Computed values

rhombohedral Th₃PaC₄ (No. 166) was studied in DFT-r2SCAN, where its elastic shear modulus equals 74 GPa and its Young's modulus equals 191 GPa.
trigonal NaLi₂YP₂ (No. 164) was studied in r2SCAN+rVV10, where its elastic shear modulus equals 50 GPa and its Young's modulus equals 115 GPa.
Within DFT-r2SCAN, V2MoC3 (P-6m2) is found to have an elastic shear modulus of 199 GPa and a Young's modulus of 498 GPa.
Within r2SCAN+rVV10, AuSn2 (P-3m1) is found to have an elastic shear modulus of 14 GPa and a Young's modulus of 39 GPa. In experiments on AuSn2 (Pbca), the Young's modulus is 103 GPa (nanoindentation).
Within DFT-r2SCAN, cubic Y₆Al₂CH (No. 225) is found to have an elastic shear modulus of 44 GPa and a Young's modulus of 108 GPa.
trigonal BiSnTe (No. 164) was studied in r2SCAN+rVV10, where its elastic shear modulus equals 32 GPa and its Young's modulus equals 78 GPa.
Within DFT-r2SCAN, tetragonal Sc₃C₄ (No. 123) is found to have an elastic shear modulus of 42 GPa and a Young's modulus of 114 GPa.
Within DFT-r2SCAN, orthorhombic AgAsS (No. 62) is found to have an elastic shear modulus of 13 GPa and a Young's modulus of 36 GPa.
Within DFT-r2SCAN, BaTiSb (P4/nmm) is found to have an elastic shear modulus of 14 GPa and a Young's modulus of 36 GPa.
triclinic LiW₂O₄I₂Br₃ (No. 2) was studied in r2SCAN+rVV10, where its elastic shear modulus equals 12 GPa and its Young's modulus equals 30 GPa.
Within DFT-r2SCAN, orthorhombic BaAu₂SiS₄ (No. 23) is found to have an elastic shear modulus of 12 GPa and a Young's modulus of 32 GPa.
Within r2SCAN+rVV10, orthorhombic GeSi (No. 62) is found to have an elastic shear modulus of 63 GPa and a Young's modulus of 151 GPa.
Within DFT-r2SCAN, larnite (Ca₂SiO₄) is found to have an elastic shear modulus of 57 GPa and a Young's modulus of 145 GPa. When Ca2SiO4 (phase not stated) is measured, the Young's modulus is 140 GPa.
Within DFT-r2SCAN, rhombohedral Ba₃Sc₂S₆ (No. 167) is found to have an elastic shear modulus of 32 GPa and a Young's modulus of 81 GPa.
Within r2SCAN+rVV10, triclinic KAg₃Sn₄Ge₃Si₃As₁₂ (No. 1) is found to have an elastic shear modulus of 24 GPa and a Young's modulus of 61 GPa.
Within DFT-r2SCAN, BaTcO3 (Pm-3m) is found to have an elastic shear modulus of 104 GPa and a Young's modulus of 263 GPa.
hexagonal YHf₂N (No. 194) was studied in DFT-r2SCAN, where its elastic shear modulus equals 55 GPa and its Young's modulus equals 141 GPa.
trigonal ZrNbC₂ (No. 164) was studied in DFT-r2SCAN, where its elastic shear modulus equals 197 GPa and its Young's modulus equals 474 GPa. When Zr0.5Nb0.5C (alloy, Fm-3m) is measured, the Young's modulus is 451 GPa (before irradiation).
hexagonal TiTa₄MoAs₆ (No. 187) was studied in DFT-r2SCAN, where its elastic shear modulus equals 109 GPa and its Young's modulus equals 270 GPa.
Sr2HgSbO6 (C2/m) was studied in r2SCAN+rVV10, where its elastic shear modulus equals 35 GPa and its Young's modulus equals 95 GPa.
Within DFT-r2SCAN, hexagonal AcPtSb (No. 194) is found to have an elastic shear modulus of 33 GPa and a Young's modulus of 88 GPa.
Hf6BC5 (C2/m) was studied in DFT-r2SCAN, where its elastic shear modulus equals 169 GPa and its Young's modulus equals 407 GPa.
orthorhombic BaB₂C₁₆ (No. 65) was studied in DFT-r2SCAN, where its elastic shear modulus equals 68 GPa and its Young's modulus equals 169 GPa.
rhombohedral SnSe (No. 166) was studied in r2SCAN+rVV10, where its elastic shear modulus equals 17 GPa and its Young's modulus equals 42 GPa. As measured, SnSe (Pnma) has a Young's modulus of 26.4 GPa (ultrasonic pulse echo). As measured, SnSe (α, Pnma) has a shear modulus of 16 GPa.